Simulation summary

With GW (G0W0 from r²SCAN), we obtain for RhFe3Zn2O8 [R-3m] a theoretical direct band gap of 2.09 eV, a theoretical E_gap with SO coupling of 2.03 eV, a quasiparticle residue at the top of the valence band of 0.67 and a quasiparticle renormalization factor Z at the CBM of 0.65.

With r²SCAN+U+rVV10, we obtain for CoC4O4·6H2O [P2_1/c] a theoretical direct band gap of 3.01 eV.

With hybrid DFT (HSE06), we obtain for TlPuC2O6 [C2/c] a theoretical direct band gap of 3.61 eV.

With hybrid DFT (HSE06), we obtain for GeS [P4/m] a theoretical direct band gap of 1.72 eV and a theoretical E_gap with SO coupling of 1.61 eV. Experimentally, GeS (Pnma) has a smallest direct gap of 1.6 eV (single crystal, room-temperature absorption). Experimentally, GeS (orthorhombic layered, Pnma) has a band gap of 1.69 eV (80 K, optical absorption).

With hybrid DFT (HSE06), we obtain for CrNa2KF6 [P2_1/c] a theoretical direct band gap of 6.06 eV.

Calculations on NiInCr4S8 [F-43m] with hybrid DFT (HSE06) yield a theoretical direct band gap of 1.54 eV.

Calculations on C13H7F4N [P21] with hybrid DFT (HSE06) yield a theoretical direct band gap of 3.57 eV and a theoretical E_gap with SO coupling of 3.04 eV.

Calculations on Li3AsO4 [Pmn2_1] with hybrid DFT (HSE06) yield a theoretical direct band gap of 6.64 eV and a theoretical E_gap with SO coupling of 6.51 eV.

With hybrid DFT (HSE06), we obtain for Ga9Rb2Cs [I-4m2] a theoretical direct band gap of 0.71 eV and a theoretical E_gap with SO coupling of 0.47 eV.

With DFT (r2SCAN), we obtain for Ag5PmBa2S6 [C2/m] (remark: 4f levels left out) a theoretical direct band gap of 1.75 eV.

Calculations on Cu3Pr3Sb4 [I-43d] with hybrid DFT (HSE06) (remark: 4f levels left out) yield a theoretical direct band gap of 0.53 eV, a theoretical E_gap with SO coupling of 0.35 eV and a theoretical minimum direct band gap with spin-orbit coupling of 0.46 eV.

With hybrid DFT (HSE06), we obtain for ScAg2O4 [C2/c] a theoretical direct band gap of 1.54 eV.

Calculations on FeNiCsF6 [Imma] with hybrid DFT (HSE06) yield a theoretical direct band gap of 3.52 eV.

Calculations on LaPb2TlSe4 [P2/m] with hybrid DFT (HSE06) yield a theoretical direct band gap of 1.20 eV, a theoretical E_gap with SO coupling of 0.63 eV and a theoretical minimum direct band gap with spin-orbit coupling of 0.74 eV.

With hybrid DFT (HSE06), we obtain for AmOAt [P4/nmm] a theoretical direct band gap of 1.78 eV.

With hybrid DFT (HSE06), we obtain for IrPdAgF6 [P4_2nm] a theoretical direct band gap of 1.61 eV.